When HfSnO4 (Pnc2) is calculated with HSEsol, the calculated band gap is 4.71 eV.

When monoclinic Cu2WS2Se2 (No. 3) is calculated with rSCAN, the calculated band gap is 1.13 eV.

We ran HSE06@PBE on a 2D sheet of triclinic Re3Se4Cl (No. 2) (1-layer slab) and found that its calculated band gap is 1.82 eV. Experimentally, bulk Re3Se4Cl (P-1) has a band gap of 1.58 eV (electronic gap, exfoliated multilayer flakes).

We ran HSE06@PBE on the (11-20) surface plane of trigonal LiSbTe2 (No. 164) (8.5 Å thick) and found that its calculated band gap is 0.98 eV.

We ran PBE0@PBE on a 2D sheet of trigonal ordered GaTe0.5Se0.5 (No. 156) (3 ML) and found that its calculated band gap is 1.73 eV. In the lab, GaTe0.5Se0.5 (alloy, monoclinic, C2/m) shows a band gap of 1.8 eV (nanostructure, photoluminescence).

When tetragonal ordered Ba0.5Sr0.5TiO3 (No. 123) is calculated with DFT-HSE06, the calculated band gap is 3.26 eV. In the lab, Ba0.5Sr0.5TiO3 (alloy, Pm-3m) shows an optical gap of 3.05 eV (film, spin-coated at 5500 rpm on Si, annealed at 850 C, Tauc plot from reflectance).

We ran r2SCAN+rVV10 on the (11-20) surface of ilmenite NaBiO3 (R-3) (5.6 Å film) and found that its calculated band gap is 1.45 eV. As measured, bulk NaBiO3 (R-3) has a band gap of 2.6 eV.

When orthorhombic ordered In0.5Al0.5Sb0.5As0.5 (No. 25) is calculated with DFT-PBEsol, the calculated band gap is 0.00 eV.